DFT results

Compound	Symmetry	System	Theory	Remark	Result	experiment
monoclinic Y$_{2}$CrMnO$_{6}$	P2$_{1}$/c	(010) facet, slab thickness = 8.5 Å	PBEsol	not the ground state	maximum local spin moment 3.171 μB	-
monoclinic KMnCl$_{3}$	P2$_{1}$/m	-	PBEsol	not the ground state	maximum local spin moment 4.284 μB	KMnCl3 (α, Pnma): ordered moment = 4.6 μB (for Mn)
3R-CuCNS	-	Hf$_{\mathrm{Cu}}$, 1-in-8 replacement	HSE06	doubtful: two programs disagree under PBEsol	maximum local spin moment 1.212 μB	-
ErH3O3	P63/m	(0001) facet, film thickness 5.2 Å	PBEsol	not the ground state	maximum local spin moment 2.850 μB	-
rhombohedral KTmS$_{2}$	R-3m	-	HSE12	-	maximum local spin moment 1.998 μB	-
orthorhombic Sr$_{5}$Ca	Pmmn	Zr$_{\mathrm{Ca}}$, 1-in-4 replacement	r²SCAN0	-	maximum local spin moment 1.481 μB	-
orthorhombic Sc$_{2}$MnTeO$_{8}$	Cmmm	-	AK13	-	maximum local spin moment 2.999 μB	-
rhombohedral Cd$_{2}$STe	R3m	Cd$_{\mathrm{Te}}$ (q = 0) (site 2 of 4), 48 atoms/cell	LDA	-	maximum local spin moment 0.000 μB	-
KAgSiF6	P312	Mg substituting for Ag, 1 in 6	r²SCAN+D3(BJ)	doubtful: the result may have an error that comes from the set-up or the analysis	maximum local spin moment 0.134 μB	-
Zn17AgSe18	R3m	-	optB88-vdW	doubtful	maximum local spin moment 0.000 μB	-
cubic Rb$_{3}$CrH$_{6}$	Fm-3m	(110) facet, slab thickness = 12.3 Å	PBEsol	-	maximum local spin moment 2.241 μB	-
alpha-NdB$_{3}$O$_{6}$	-	(100) facet, slab thickness = 7.9 Å	BEEF-vdW	-	maximum local spin moment 2.846 μB	-
orthorhombic Fe$_{2}$GeO$_{5}$	Cmcm	-	r²SCAN+rVV10	-	maximum local spin moment 3.998 μB	-
trigonal BaRhSbO$_{6}$	P312	-	Hartree-Fock	-	maximum local spin moment 1.530 μB	-
Rb2RuI6	Fm-3m	(111) surface, 19.1 Å film	r²SCAN+rVV10	-	maximum local spin moment 1.515 μB	-
Nb3ReSe8	-	V_Se⁰ (site 2 of 4) in a sheet, 36-atom simulation cell	r2SCAN	doubtful: the cells may be in different spin or electronic states, so their differences needn't come from the stated change	maximum local spin moment 0.003 μB	-
orthorhombic TiVO$_{4}$	C222$_{1}$	(110) facet, slab thickness = 9.2 Å	r²SCAN+D3(BJ)	doubtful: the cells may differ in a second way, such as a distortion that only some of them made, so their differences needn't come from the stated change	maximum local spin moment 1.436 μB	-
monoclinic UCrO$_{4}$	P2$_{1}$/c	-	PBEsol+SOC	-	maximum local spin moment 2.691 μB; largest single-atom μ$_{orb}$ (magnitude) 0.902 μB	-
rhombohedral CrI$_{3}$	-	-	HISS	-	maximum local spin moment 3.377 μB	ordered moment = 3 μB (for Cr, 4 K, neutron powder diffraction)
alpha-Gd$_{2}$S$_{3}$	-	(001) facet, slab thickness = 22.6 Å	HSE06	-	maximum local spin moment 7.020 μB	-
tetragonal RbKTlFeO$_{4}$	I-4	-	PBEsol0	not the ground state	maximum local spin moment 4.067 μB	-
monoclinic Cs$_{3}$KAg$_{2}$Sb$_{2}$	Pm	Hg$_{\mathrm{Ag}}$, 1-in-8 replacement	DD-PBE0	-	maximum local spin moment 0.093 μB	-
monoclinic Sr$_{2}$CuP$_{2}$O$_{8}$	C2/m	(001) facet, slab thickness = 6.3 Å	r²SCAN+D3(BJ)-ATM	not the ground state	maximum local spin moment 0.693 μB	-
Rb2VF2Br4	I4/mmm	-	PBEsol+SOC	-	maximum local spin moment 0.958 μB; largest single-atom μ$_{orb}$ (magnitude) 0.049 μB	-